First-principles data

The neutral point defect v_Na (site 1 of 2) in BiNa2NbO6 [R3] (30-atom supercell, referenced to the pure elements) was studied in PBEsol, where its formation energy equals 4.6 eV.
Within HSEsol, the (100) surface of ZrTiO4 [I-4m2] (3.9 Å film) is found to have a theoretical smallest direct gap of 5.497 eV. When bulk ZrTiO4 (alloy, Pbcn) is measured, the band gap is 3.65 eV (diffuse reflectance at room temperature).
Within PBEsol, Pt2Ni2Pd [Cm] is found to have a density of states within about 0.4 eV of the Fermi level of 1.491 states/eV per atom, a spin polarisation near the Fermi level of -36.31 %, a largest spin moment on one atom of 0.742 μB and an energy of mixing from Pt2Ni3 and Pt2Pd3 in the C2/m structure of 21.70 meV/atom.
Within rigid-ion Morse (force field), silica [I-4] (remark: doubtful) is found to have a volume of 16 Å³ per atom. In the lab, SiO2 (P3221) shows a volume of 13.03 Å³/atom (diffraction).
Within LDA, a neutral Ag-on-Na antisite in NaAgSe [P4/nmm] (24-atom cell) is found to have a mean outward shift of the defect site's first shell of neighbours of -0.036 Å and a largest shift of a host atom of 0.150 Å.
The (100) surface plane of MgS5Zn4 [Imm2] (3.8 Å thick layer) was studied in r²SCAN, where its electron affinity equals 3.0 eV.
Within r2SCAN+D3(BJ), Bi substituting for Mo (site 3 of 3) in WMo3S6Se2 [Cm] (1 in 6) is found to have a substitution energy of 6.4 eV.
Within PBE+D3, the (110) surface of LiH [Fm-3m] (18.3 Å film) (remark: doubtful: it includes the strain energy of another functional's geometry) is found to have a surface energy of 1.0 J/m².